First-principles data

Task: estimate the PBE result for La2Os2Co (Cmce).
Answer: atomic volume 21.8 A^3/atom

Task: estimate the r2SCAN result for PbIn2ZrO6 (lead indium zirconium oxide) (R32, No. 155).
Answer: atomic volume 13.6 A^3/atom

Task: estimate the rSCAN result for LiGaGe (lithium gallium germanide) (P6_3mc, No. 186) (-2% biaxial strain in the (0001) plane).
Answer: atomic volume 16.6 A^3/atom
As measured, unstrained LiGaGe (P63mc) has a volume of 17.07 Å³/atom (diffraction).

Task: estimate the PBEsol result for GeSiO4 (Cmmm, No. 65) (at 1.5 GPa).
Answer: atomic volume 8.6 A^3/atom

Q: What does PBE give for BaCoSnTe4 (barium cobalt tin telluride) (I-4, No. 82)?
A: The atomic volume is 36.1 A^3/atom.

Task: estimate the GFN1-xTB (tight binding) result for Al4As3Sb (Cm, No. 8) (+1% biaxial strain in the (010) plane).
Answer: atomic volume 22.8 A^3/atom

Task: estimate the PBE result for Si9Ge3N16 (P1) (-1.5% biaxial strain in the (100) plane).
Answer: atomic volume 11.0 A^3/atom

Q: What does PET-OMAD-S (machine-learned potential) give for tin carbide (SnC) (P6_3mc, No. 186)?
A: The atomic volume is 15.9 A^3/atom.

Q: What does PBE give for CdHgS2 (cadmium mercury sulfide) (P-4m2, No. 115)?
A: The atomic volume is 26.5 A^3/atom.

Q: What does LDA give for Zn6S3SeTe2 (Pmm2)?
A: The atomic volume is 21.9 A^3/atom.

Q: What does PBE give for LaLuAl2O6 (lanthanum lutetium aluminum oxide) (Imm2, No. 44)?
A: The atomic volume is 10.6 A^3/atom.

Task: estimate the CHGNet 0.3.0 (machine-learned potential) result for intermetallic Pt3Fe (R-3m, No. 166).
Answer: atomic volume 14.7 A^3/atom
As measured, Pt3Fe (Pm-3m) has a volume of 14.42 Å³/atom (diffraction).

Q: What does SevenNet-l3i5 (machine-learned potential) give for HfPdNi2Ge2 (P4mm)?
A: The atomic volume is 14.9 A^3/atom.

Q: What does PBE give for CdZnO2 (cadmium zinc oxide) (Pmn2_1, No. 31)?
A: The atomic volume is 14.3 A^3/atom.

Task: estimate the PBEsol result for Sr3HfTi2O9 (P-3m1).
Answer: atomic volume 12.4 A^3/atom

Q: What does PBE give for intermetallic SrAu2 (P6/mmm, No. 191) (-0.5% biaxial strain in the (0001) plane)?
A: The atomic volume is 26.1 A^3/atom.
When unstrained SrAu2 (Imma) is measured, the volume is 24.15 Å³/atom (diffraction).

Task: estimate the PBE result for NbSnO4 (P2/c).
Answer: atomic volume 13.1 A^3/atom

Task: estimate the PET-MAD-S 1.6 (machine-learned potential) result for CsRbPb2Sn2O7 (P3, No. 143) (+2% uniaxial strain along [1-100]).
Answer: atomic volume 22.2 A^3/atom

Task: estimate the PBEsol result for RuPd2NiGe2 (ruthenium palladium nickel germanide) (P-4m2, No. 115).
Answer: atomic volume 14.2 A^3/atom

Task: estimate the PBE result for WMoCSi (P3m1, No. 156) (+2% biaxial strain in the (0001) plane).
Answer: atomic volume 13.0 A^3/atom

Q: What does PET-OMat-S (machine-learned potential) give for Si2CGe (P3m1, No. 156) (-2.4% uniaxial strain along [0001])?
A: The atomic volume is 15.2 A^3/atom.

Q: What does WC give for bcc niobium metal?
A: The atomic volume is 17.6 A^3/atom.
When it is measured, the volume is 18.56 Å³/atom (diffraction).

Task: estimate the PBEsol result for ScGa3O6 (R3).
Answer: atomic volume 10.2 A^3/atom

Q: What does GFN1-xTB (tight binding) give for Mo3CrS4Se4 (P3m1, No. 156) (remark: doubtful: it relaxed to a cell whose proportions differ from the given one's by over 8%)?
A: The atomic volume is 18.0 A^3/atom.

Q: What does rigid-ion Morse (force field) give for Ba2CaTi3O9 (barium calcium titanium oxide) (P4/mmm, No. 123) (+0.5% biaxial strain in the (001) plane)?
A: The atomic volume is 12.4 A^3/atom.

Task: estimate the r2SCAN result for Hf2Nb2Mo2C5 (hafnium niobium molybdenum carbide) (Cm, No. 8).
Answer: atomic volume 12.3 A^3/atom

Task: estimate the TPSS result for Si5C4Ge (Imm2).
Answer: atomic volume 11.9 A^3/atom

Task: estimate the r2SCAN result for Co3Pt2Si10 (cobalt platinum silicide) (I4/mmm, No. 139) (-1% biaxial strain in the (100) plane).
Answer: atomic volume 13.6 A^3/atom

Q: What does PBE give for BaMgCd4Sb4 (barium magnesium cadmium antimonide) (P2/m, No. 10)?
A: The atomic volume is 30.4 A^3/atom.

Task: estimate the PET-OMAD-S (machine-learned potential) result for β-molybdenum disilicide (P6_222, No. 180) (+1.2% biaxial strain in the (0001) plane).
Answer: atomic volume 13.4 A^3/atom
Experiment gives unstrained MoSi2 (I4/mmm) a volume of 13.42 Å³/atom (diffraction).

Task: estimate the PBEsol result for glaserite K3NaS2O8 (+2.4% biaxial strain in the (10-10) plane).
Answer: atomic volume 15.0 A^3/atom
As measured, unstrained K3NaS2O8 (P-3m1) has a volume of 14.59 Å³/atom (diffraction).

Q: What does PBE give for ZrN (P63/mmc)?
A: The atomic volume is 12.1 A^3/atom.
Experiment gives ZrN (Fm-3m) a volume of 11.99 Å³/atom (diffraction).